{"formula": "trigonal RbUV2O8", "sg": "P-3m1, no. 164", "xc": "r2SCAN+U", "average volume per atom [Å3/atom]": 18.9}
{"formula": "cubic BeAlB", "sg": "F-43m, no. 216", "xc": "DFT-r2SCAN", "average volume per atom [Å3/atom]": 10.1}
{"formula": "YCo2Ge2", "sg": "I4/mmm", "xc": "DFT-r2SCAN", "average volume per atom [Å3/atom]": 15.8}
{"formula": "C16H15NO5", "sg": "P21", "xc": "r2SCAN+rVV10", "average volume per atom [Å3/atom]": 9.2}
{"formula": "orthorhombic NaPbCuO4", "sg": "Imma, no. 74", "xc": "DFT-r2SCAN", "average volume per atom [Å3/atom]": 13.6}
{"formula": "rhombohedral Ag4Sn3Te8", "sg": "R-3m, no. 166", "xc": "r2SCAN+rVV10", "average volume per atom [Å3/atom]": 29.8}
{"formula": "orthorhombic zinc metatitanate (ZnTiO3)", "sg": "Cmc2_1, no. 36", "xc": "DFT-r2SCAN", "average volume per atom [Å3/atom]": 10.5}
{"formula": "monoclinic C16H14N3O4Re", "sg": "P2_1, no. 4", "xc": "r2SCAN+rVV10", "average volume per atom [Å3/atom]": 10.6}
{"formula": "Li2AmO3", "sg": "Cmmm", "xc": "DFT-r2SCAN", "average volume per atom [Å3/atom]": 12.2}
{"formula": "Nb10Ga6C", "sg": "P-31m", "xc": "DFT-r2SCAN", "average volume per atom [Å3/atom]": 16.1}
{"formula": "rhombohedral V3Br8", "sg": "R-3m, no. 166", "xc": "r2SCAN+U+rVV10", "average volume per atom [Å3/atom]": 26.7}
{"formula": "MoRuRhIr", "sg": "Pmmm", "xc": "DFT-r2SCAN", "average volume per atom [Å3/atom]": 14.1}
{"formula": "cubic Sc5Zn24", "sg": "I-43m, no. 217", "xc": "DFT-r2SCAN", "average volume per atom [Å3/atom]": 15.5}
{"formula": "Ti5Ru4Au", "sg": "P4/mmm", "xc": "DFT-r2SCAN", "average volume per atom [Å3/atom]": 15.0}
{"formula": "CaAgMoCl6", "sg": "P-31c", "xc": "r2SCAN+U+rVV10", "average volume per atom [Å3/atom]": 24.6}
{"formula": "monoclinic Ag6Ga5", "sg": "C2/m, no. 12", "xc": "DFT-r2SCAN", "average volume per atom [Å3/atom]": 17.6}
{"formula": "monoclinic Y4AlSiO8N", "sg": "P2_1/c, no. 14", "xc": "DFT-r2SCAN", "average volume per atom [Å3/atom]": 13.5, "expt.": "volume = 13.43 Å³/atom (300 K, diffraction)"}
{"formula": "monoclinic Na2V3F8", "sg": "C2/m, no. 12", "xc": "r2SCAN+U", "average volume per atom [Å3/atom]": 13.5}
{"formula": "monoclinic GaV2Cl6", "sg": "C2/m, no. 12", "xc": "r2SCAN+U+rVV10", "average volume per atom [Å3/atom]": 22.4}
{"formula": "triclinic C16H24Cl6N2Pt", "sg": "P-1, no. 2", "xc": "r2SCAN+rVV10", "average volume per atom [Å3/atom]": 10.8}
{"formula": "LaMn8P5", "sg": "Pmmn", "xc": "DFT-r2SCAN", "average volume per atom [Å3/atom]": 14.1}
{"formula": "cubic TiVWIr", "sg": "F-43m, no. 216", "xc": "DFT-r2SCAN", "average volume per atom [Å3/atom]": 14.5}
{"formula": "trigonal Mg3Au2Zn2P4", "sg": "P-3m1, no. 164", "xc": "DFT-r2SCAN", "average volume per atom [Å3/atom]": 18.1}
{"formula": "Cs2GeOSeS", "sg": "C2/m", "xc": "r2SCAN+rVV10", "average volume per atom [Å3/atom]": 31.6}